Simulation summary

compound & symmetry & case & theory & remark & result & measured \\
\hline
GeC & P-6m2, #187 & -3% biaxial strain in (0001), no Poisson relaxation & CHGNet 0.3.0 (machine-learned potential) & - & lowest optical phonon frequency at Γ (imaginary shown as negative) 42.28 cm^-1 & - \\
fergusonite LaNbO4 & C2/c, #15 & - & DFT (PBEsol) & - & E_f -3.21 eV per atom & - \\
Sr2Ag3In & Cm, #8 & - & DFT (r2SCAN) & - & lowest optical phonon frequency at Γ (imaginary shown as negative) 61.42 cm^-1 & - \\
SrPb2O2Cl2 & C2/m, #12 & - & vdW-DF-cx & - & m_e* 0.58 m_0 & - \\
Ga4BSb5 & I-4m2, #119 & - & DFT (PBEsol) & - & Hill-averaged shear modulus G_H 33.34 GPa; polycrystalline Young's modulus (Hill) 83.97 GPa; elastic stiffness constant C11 102.5 GPa; elastic stiffness constant C12 30.29 GPa; elastic stiffness constant C13 40.97 GPa; elastic stiffness constant C33 93.71 GPa & - \\
Ba4BiTe2Br & I4/mmm, #139 & - & DFT (PBEsol) & - & bulk modulus B 28 GPa & - \\
AgCNS & R3m, #160 & uniaxial strain ε = +1.5% along [1-100] & DFT (r2SCAN) & without LO-TO splitting & highest Γ-point phonon frequency 2204 cm^-1 & unstrained AgCNS (C2/c): highest zone-centre phonon = 2150 cm⁻¹ (powder, Raman) \\
Ta2Nb4C3N3 & P3m1, #156 & - & DFT (r2SCAN) & - & phonon-limited in-plane resistivity ρ_ab at room temperature 49.83 μΩ cm; phonon resistivity ρ_ph parallel to c at room temperature 60.04 μΩ cm; electron-phonon coupling constant λ 0.880; 300 K electron mean free path 3.087 nm & - \\
Sn2Ge7Si & Cm & - & DFT (r2SCAN) & - & E_f 0.04 eV per atom & - \\
CdZn3TeSSe2 & Amm2, #38 & - & DFT (r2SCAN) & - & calculated energy gap 0.50 eV & - \\
CrB-type YGe & Cmcm, #63 & uniaxially strained by -3.6% along [100], zero transverse strain & DFT (PBEsol) & - & lowest optical phonon frequency at Γ (imaginary shown as negative) 113.5 cm^-1 & - \\
BaRhGa3 & I4mm, #107 & - & MACE-MPA-0 (machine-learned potential) & - & Hill-averaged shear modulus G_H 21.96 GPa; polycrystalline Young's modulus (Hill) 56.90 GPa; elastic stiffness constant C11 60.99 GPa; elastic stiffness constant C12 24.98 GPa; elastic stiffness constant C13 43.60 GPa; elastic stiffness constant C33 100.2 GPa & - \\
ordered AlAs0.6Sb0.4 & Imm2, #44 & +2% (001) biaxial strain & DFT (r2SCAN) & - & first-shell Al bond distance (max.) 2.689 Å; lattice strain Δd/d_0 of the (001) planes -1.953 % & - \\
stannite Ag2ZnSnS4 & - & - & PBEsol+D3(BJ) & - & E_f -0.47 eV per atom & - \\
Ga2BAs2Sb & Imm2, #44 & - & DFT (r2SCAN) & - & mean atomic volume 21.1 Å³/atom & - \\
Ti2In2N & R-3m, #166 & - & PET-MAD-S 1.6 (machine-learned potential) & - & Hill-averaged shear modulus G_H 63.40 GPa; polycrystalline Young's modulus (Hill) 158.9 GPa; elastic stiffness constant C11 191.1 GPa; elastic stiffness constant C12 61.61 GPa; elastic stiffness constant C13 57.83 GPa; elastic stiffness constant C33 233.7 GPa & - \\